First-principles data

## beta-molybdenum disilicide
DFT-HSE06 results
calculated smallest direct gap: 1.137 eV
median energy of the optical transitions: 3.961 eV

## BaLaTe₂F in P4/nmm
MN15 results
calculated smallest direct gap: 1.756 eV

## Cd₃Pb₄S₃Se₄ in R3m
DFT-r2SCAN results
calculated smallest direct gap: 1.017 eV

## SnO2 in Pbca
DFT-HSE06 results
calculated smallest direct gap: 3.022 eV
measured: SnO2 (rutile, P42/mnm): band gap = 3.5 eV

## CsNa₂NbO₄ in I4̄2m
DD-RSH-CAM results
calculated smallest direct gap: 7.468 eV

## SiH3F in P21/c, +1.5% shear strain between [001] and [010]
HSE06+D3 results
calculated smallest direct gap: 7.632 eV
energy relative to the unstrained cell: -0.144 meV/atom
shear stress: 0.028 GPa

## C₂H₈MgN₂O₄Te₂ in P2₁/c, at p = 8 GPa
HSE06+D3 results
calculated smallest direct gap: 3.240 eV

## strontium hafnate in Cmcm, -2% strain applied along the [100] axis
DFT-HSE06 results
calculated smallest direct gap: 4.908 eV
energy relative to the unstrained cell: 2.339 meV/atom
uniaxial stress, positive in tension: -1.686 GPa
measured: SrHfO3 (Pnma): band gap = 6.1 eV (film, spectroscopic ellipsometry)